DFT results

As measured, BaFe2Se3 (Pnma) has a volume of 24.50 Å³/atom (5 K, diffraction). BaFe2Se3 (Pmc21, No. 26) was studied in r²SCAN+rVV10, where its atomic volume equals 24.7 Å³/atom.
SrPd2P4 (Fddd, No. 70) was studied in r2SCAN (remark: metallic, and in good metals electrons carry most of the heat), where its Pugh's ductility index (B/G) equals 2.55, its vl equals 5.41 km/s, its transverse wave speed cT equals 2.74 km/s, its average speed of sound equals 3.08 km/s, its θD equals 344 K and its lower limit of lattice thermal conductivity equals 0.85 W/m-K.
Cs5U2F12 (C2/m, No. 12) was studied in r²SCAN+U, where its net magnetization equals 0.26 Bohr magnetons per atom.
Within r2SCAN, ZrTe (P-6m2) is found to have a mean Bader atomic volume of zirconium of 17.9 Å3 and a mean Bader atomic volume of tellurium of 30.7 Å3.